First-principles data

| compound | symmetry | case | theory | remark | result | observed |
|---|---|---|---|---|---|---|
| GaInO₃ | R3c, rhombohedral | - | HSE06@PBE | - | theoretical band gap 3.32 eV | GaInO3 (β-Ga2O3 type, C2/m): band gap = 3.3 eV (approximate) |
| SnGe3SeTe3 | Cm | -1% biaxial strain in the (001) plane | PBE | - | volume 27.8 Å³ per atom | - |
| GeGaSbTe4 | R3m | - | rVV10 | doubtful | density of states within about 0.2 eV of the Fermi level 0.663 states/eV per atom | - |
| Cd₂AsCl | P3m1, trigonal | (0001) biaxial strain, ε = -3.6% | PBE | - | strain normal to the (0001) plane 3.678 % | - |
| alpha-trimagnesium diantimonide | - | - | PBE | - | bulk modulus 42 GPa | bulk modulus = 38 GPa (trigonal CaAl2Si2-type, 300 K, equation of state fit to powder XRD) |
| Zn₂SO | Cm, monoclinic | shear strain of +4.5% between the [001] and [100] directions | PBEsol | - | hole mass (harmonic mean over directions) 0.451 m_e; energy relative to the unstrained cell 3.024 meV/atom; shear stress 1.425 GPa | - |
| Al₂Y₃ | P4₂/mnm, tetragonal | ε_[001] = +2.4%, uniaxial | PBE | - | lattice constant a 8.190 Å; lattice constant c 7.814 Å; density 4.064 g/cm³; mean distance to the nearest neighbour 2.997 Å; shortest distance from Y to its first shell of neighbours 3.075 Å; longest distance from Y to its first shell of neighbours 3.945 Å | unstrained Al2Y3 (P42/mnm): a = 8.239, c = 7.648 Å; unstrained Al2Y3 (phase not stated): density = 4.101 g/cm³ (X-ray density) |
| Ti₂HfN₃ | I4/mmm, tetragonal | (100) biaxial strain, ε = -1.2% | SevenNet-0 (machine-learned potential) | - | energy relative to the unstrained cell 4.110 meV/atom; mean in-plane stress, positive in tension -5.325 GPa | - |